Calculations on the (112) surface of BaMg2Pt2 (I4/mmm) with r2SCAN yield a WF of 3.3 eV. With r²SCAN+rVV10, we obtain for the (101) surface of GaZrSe (Pnma) a WF of 3.8 eV. With r2SCAN, we obtain for the GePtRh(100) surface (Pnma, No. 62) a WF of 4.9 eV. With r2SCAN, we obtain for the (110) surface of La2LuMg (Fm-3m) a WF of 3.2 eV. With r²SCAN+rVV10, we obtain for the C6Hf9Pb4(0001) surface (R-3m, No. 166) a WF of 4.9 eV. Calculations on the (110) surface of Ca3AuN (Pm-3m) with r²SCAN+rVV10 yield a WF of 2.8 eV. Calculations on the Al4Ba(110) surface (I4/mmm, No. 139) with r²SCAN+rVV10 yield a WF of 3.5 eV. With r2SCAN, we obtain for the Au2SnZr(110) surface (Fm-3m, No. 225) a WF of 4.6 eV. Calculations on the Be4Zr3(010) surface (Immm, No. 71) with r2SCAN yield a WF of 3.2 eV. Calculations on the (112) surface of HfPtGe (Pnma) with r2SCAN yield a WF of 4.5 eV. With PBE, we obtain for the NaCl-type InSe(100) surface a WF of 4.3 eV. Experimentally, InSe (R3m) has a work function of 4.5 eV ((001) face, XPS secondary-electron cutoff). Calculations on the AcPtSi(0001) surface (P63/mmc, No. 194) with r2SCAN yield a WF of 1.8 eV. With PBE, we obtain for the AlRbSi(001) surface (P4/nmm, No. 129) a WF of 1.4 eV. Calculations on the (110) surface of Ca3PtN (Pm-3m) with r²SCAN+rVV10 yield a WF of 2.7 eV. With r2SCAN, we obtain for the (201) surface of Pr2Ni2In (P4/mbm) (no spin) a WF of 3.2 eV. Calculations on the GePt2(011) surface (Pnma, No. 62) with r2SCAN yield a WF of 4.9 eV.